First-principles data

Q: What does MS-PBEl give for NaAgI₆ [No. 2] (+0.75% (001) biaxial strain)?
A: The electron effective mass m* is 1.21 m_0.

Q: What does PBEsol give for CaCo₃CuB [No. 191] (-1.5% (0001) biaxial strain)?
A: The V/N is 12.0 Å3/atom.

Q: What does MACE-MPA-0 (machine-learned potential) give for Y₈GaSb₃Te₄ [No. 166]?
A: The V/N is 29.5 Å3/atom.

Task: estimate the revTPSS result for Cu₂InBSe₄ [No. 40] (remark: doubtful: it includes the strain energy of another functional's geometry).
Answer: formation energy per atom -0.14 eV per atom

Task: estimate the r2SCAN result for Ti₃Ag₂ [No. 139].
Answer: formation energy per atom 0.00 eV per atom

Q: What does MS-B86bl give for Ge₃Se₄ [No. 12] (+1.6% (010) biaxial strain)?
A: The theoretical E_gap is 0.00 eV.

Task: estimate the RPA@PBEsol result for Rh₂CoPb [No. 139] (remark: doubtful: it includes the strain energy of another functional's geometry).
Answer: formation energy per atom 0.05 eV per atom

Task: estimate the r2SCAN result for Nb8Fe [Fmmm].
Answer: lattice parameter a 4.575 Å, cell parameter along the b axis 9.791 Å, unit cell dimension c 13.74 Å, volumetric mass density 8.625 g/cc, mean nearest-neighbour distance 2.740 Å and min. Fe–1NN distance 2.741 Å

Task: estimate the PBE0 result for HgO [F-43m].
Answer: theoretical E_gap 0.00 eV
Experimentally, HgO (Pnma) has a band gap of 2.19 eV (powder, photoconductivity).

Task: estimate the SevenNet-0 (machine-learned potential) result for LiScBi₂O₆ [No. 146].
Answer: lowest zone-centre optic mode frequency (negative when imaginary) 100.4 1/cm

Q: What does PET-OMat-S (machine-learned potential) give for LiHf₂Cl₆ [No. 162] (at 1 GPa)?
A: The V/N is 21.4 Å3/atom.

Q: What does PBEsol give for GdRuGe2 [P21/m]?
A: The N(E) within ~0.2 eV of EF is 0.437 states/eV per atom, the spin polarisation in the vicinity of the Fermi level is -18.64 % and the maximum spin magnetic moment on a single atom is 6.782 Bohr magnetons.

Q: What does SevenNet-0 (machine-learned potential) give for LaPd₄Zn [No. 216]?
A: The lowest zone-centre optic mode frequency (negative when imaginary) is -33.65 1/cm.

Q: What does HSE06 give for La₄VP₂Se [No. 10] (remark: not the ground state)?
A: The net spin moment is 0.53 μ_B/atom.

Q: What does HSE06 give for Ta₂Nb₂Ni₅ [No. 71] (constrained to the Ta₂Nb₂Ir₅ lattice)?
A: The theoretical E_gap is 0.00 eV.

Q: What does PBEsol give for NaRa₂ReO₆ [No. 225]?
A: The electron effective mass m* is 0.90 m_0.

Q: What does PBEsol give for SrPtCd6 [P4/mmm] (on the lattice of SrPtIn6)?
A: The theoretical E_gap is 0.00 eV.

Q: What does PBEsol give for antifluorite Mg₂Ge (+2% (111) biaxial strain)?
A: The V/N is 22.1 Å3/atom.

Q: What does r2SCAN give for Sc₂CoAs [No. 38] (+1.2% (010) biaxial strain)?
A: The longest center-to-vertex distance in the As coordination polyhedron is 2.869 Å and the ε⊥ (normal to the (010) plane) is -1.291 %.

Q: What does PBEsol give for L21 TiRu₂Si (uniaxial strain ∥ [110]: +1%, transverse dimensions constant)?
A: The theoretical E_gap is 0.00 eV.
As measured, unstrained TiRu2Si (Fm-3m) has a band gap of 0.24 eV (polycrystal).

Q: What does PBEsol give for Ca₃Ag₂Sn [No. 123] (remark: doubtful)?
A: The polycrystalline transverse sound velocity is 2.182 km/s and the elastic-constant Debye temperature TD is 246.9 K.

Q: What does RPA@r²SCAN give for GeC [No. 194]?
A: The formation energy per atom is 0.76 eV per atom.

Task: estimate the PET-OMat-S (machine-learned potential) result for Sr₂NiO₃Cl [No. 129].
Answer: Voigt–Reuss–Hill shear modulus 38.41 GPa, polycrystalline Young's modulus (Hill) 94.21 GPa, stiffness matrix element C11 136.9 GPa, stiffness matrix element C12 52.51 GPa, stiffness matrix element C13 35.58 GPa and stiffness matrix element C33 55.89 GPa

Q: What does HSE06+D3(BJ) give for C3H20N4O10 [Fmm2] (at 4 GPa) (remark: doubtful)?
A: The reciprocal of the direction-averaged inverse hole effective mass is 4.901 m_0.